## cuprite (Cu2O), under uniaxial strain of +1.5% in the [001] direction, other dimensions fixed
rigid-ion Morse (force field) results
frequency of the lowest Γ-point optical mode (negative values denote imaginary frequencies): 25.29 cm-1

## antifluorite Li2Se, -1% [111] uniaxial strain
DFT (PBEsol) results
remark: without LO-TO splitting
highest Γ-point phonon frequency: 361 cm-1

## C2SiTi (R3m), ε_biax = +2% in the (0001) plane, all other strains zero
PBE0 results
theoretical minimum vertical band gap: 2.959 eV

## Al2Ge2Sr (P-3m1)
RPBE results
theoretical bandgap: 0.00 eV

## RuRh (P-3m1)
r2SCAN meta-GGA results
near-Fermi-level density of states (DOS, window half-width ≈ 0.2 eV): 0.987 states/eV per atom
average Fermi velocity: 4.671 10⁵ m/s
intraband plasma frequency ωp (isotropic average): 7.603 eV
bare in-plane plasma frequency ωp,ab: 8.090 eV
ωp ∥ c: 6.521 eV
ρ × λ (directional average): 4.925 10⁻¹⁶ Ω m²

## delafossite AlCuO2 (R-3m), at 12 gigapascals
GLLB-SC results
theoretical minimum vertical band gap: 4.441 eV

## Al2IrNb (P4/mmm)
DFT (PBE) results
formation enthalpy: -0.54 eV per atom

## GaN3Sc2 (Immm)
DFT-LDA results
theoretical minimum vertical band gap: 1.620 eV

## BO3Sc (R-3c), in the unit cell of LuBO3
vdW-DF-cx results
theoretical minimum vertical band gap: 3.782 eV

## rutile IrO2, (001)-plane biaxial strain: +0.8%
SevenNet-l3i5 (machine-learned potential) results
volume: 11.1 Å3/atom
expt.: unstrained IrO2 (P42/mnm): volume = 10.68 Å³/atom (diffraction)

## AlCo2Mo (P4/mmm)
DFT (PBEsol) results
intrinsic resistivity at 300 K: 9.7 μΩ·cm

## MgGeO3 (R-3c)
MACE-MPA-0+D3(BJ) (machine-learned potential) results
bulk elastic modulus: 114 GPa
expt.: MgGeO3 (ilmenite, R-3): bulk modulus = 187 GPa (cubic-anvil XRD)

## rock-salt PbSe
PET-OMAD-S (machine-learned potential) results
modulus of rigidity (Hill average): 21.63 GPa
Hill-averaged Young's modulus: 56.38 GPa
elastic stiffness constant C11: 123.7 GPa
elastic stiffness constant C12: 9.79 GPa
elastic stiffness constant C44: 9.78 GPa
maximum phonon frequency at Γ (simulation cell): 74.34 cm-1
expt.: shear modulus = 26.2 GPa (isotropic average of measured elastic constants), Young's modulus = 64.3 GPa (polycrystal, PECS sintered, resonant ultrasound spectroscopy), C11 = 123.7 GPa (300 K), C12 = 19.3 GPa (rock salt, 298 K), C44 = 15.91 GPa (298 K)

## RbLaO2 (R-3m)
DFT-LDA results
volume: 18.9 Å3/atom
expt.: volume = 19.82 Å³/atom (diffraction)

## rock-salt FNa (Fm-3m), +2% [111] uniaxial strain
DFT (PBEsol) results
ΔE vs. the undeformed cell: 1.036 meV/atom
stress along the uniaxial loading direction (positive for tension): 1.383 GPa

## CSc2 (P-3m1)
WC results
near-Fermi-level density of states (DOS, window half-width ≈ 0.2 eV): 0.899 states/eV per atom
average Fermi velocity: 2.101 10⁵ m/s

## fluorite-type CoSi2, at 10 gigapascals
vdW-DF-cx results
volume: 12.2 Å3/atom
expt.: CoSi2 (Fm-3m) at ambient pressure: volume = 12.87 Å³/atom (diffraction)

## MgZnSSe (P3m1), -0.5% biaxial strain in the (0001) plane
DFT-LDA results
theoretical bandgap: 1.64 eV

## cubic SeZn, (001)-plane biaxial strain: -2%
DFT (PBE) results
volume: 23.2 Å3/atom
expt.: unstrained SeZn (F-43m): volume = 22.76 Å³/atom (diffraction)

## S2V3 (R32)
PET-OMat-S (machine-learned potential) results
remark: without LO-TO splitting
highest Γ-point phonon frequency: 412 cm-1

## zinc-blende Si0.5Ge0.5, ε_biax = -1.5% in the (001) plane, all other strains zero
CHGNet 0.3.0 (machine-learned potential) results
ΔE vs. the undeformed cell: 3.156 meV/atom
average in-plane stress (tensile positive): -1.777 GPa

## AlB2N2P (P3m1), (0001)-plane biaxial strain: +0.75%
r2SCAN meta-GGA results
ΔE vs. the undeformed cell: 1.471 meV/atom
average in-plane stress (tensile positive): 3.564 GPa

## As2CdO6 (P-31m)
HSE06@PBE results
remark: doubtful: the k-points may have missed a band edge, or a crossing of bands
theoretical minimum vertical band gap: 4.268 eV

## CHf2N (R3m)
PET-OMat-S (machine-learned potential) results
volume: 15.3 Å3/atom